Simulation summary

[LDA] rocksalt lithium chloride(1 1 0) surface (Fm-3m, cubic), 16.1-Å-thick slab: VBM depth below vacuum = 6.8 eV
[r²SCAN] CdBe4Au3 (R3, rhombohedral), Zn_Be (13-fold site), 25% Zn-doped: near-Fermi-level density of states (DOS, window half-width ≈ 0.4 eV) = 0.209 states/eV per atom
[LDA] ZnSnO3 (C2/m), (001) surface, 5.8 Å film: surface formation energy = 0.9 J/m^2
[PBE0] Sc2GeSiO7 (Cm, monoclinic), N_O (site 3 of 5), 14.3% N-doped: calculated E_gap (HOMO-LUMO) = 3.352 eV, total spin magnetic moment of the cell = 1 Bohr magnetons, maximum local spin moment = 0.582 Bohr magnetons
[PBE0] FeSi-type ruthenium monosilicide(0 0 1) surface, 11.8-Å-thick slab: calculated bandgap = 0.0 eV; vs measured: bulk RuSi (P213): band gap = 0.31 eV (activated resistivity)
[LDA] CaMnSi(1 0 0) surface (P4/nmm, tetragonal), 7.9-Å-thick slab: work function φ = 3.4 eV
[revPBE] spinel ZnCo2S4, neutral Co_i, 28 atoms/cell (remark: doubtful: the moment doesn't fit the electron count, so bands are partly filled on this k-mesh): calculated E_gap (HOMO-LUMO) = 0.000 eV
[HSEsol] mercuric sulfate(1 0 0) surface (Pmn21, orthorhombic), 9.8-Å-thick slab: electron affinity χ = 5.7 eV
[LDA] delta-titanium mononitride, S_N, substitution level 1/16: near-Fermi-level density of states (DOS, window half-width ≈ 0.4 eV) = 0.401 states/eV per atom
[LDA] ordered Sn0.1Si0.9 (Cm, monoclinic), neutral Sn_Si (site 9 of 9), 30-atom cell, Si-rich growth conditions (remark: doubtful: it includes the strain energy of another functional's geometry): defect formation enthalpy ΔHf = -0.6 eV
[PBE+D3(BJ)] HfSeTe (P3m1, trigonal), free-standing 2D crystal, 1-layer: work function φ = 4.8 eV
[vdW-DF-cx] La2AuCuAl6 (P4mm, tetragonal): near-Fermi-level density of states (DOS, window half-width ≈ 0.4 eV) = 0.292 states/eV per atom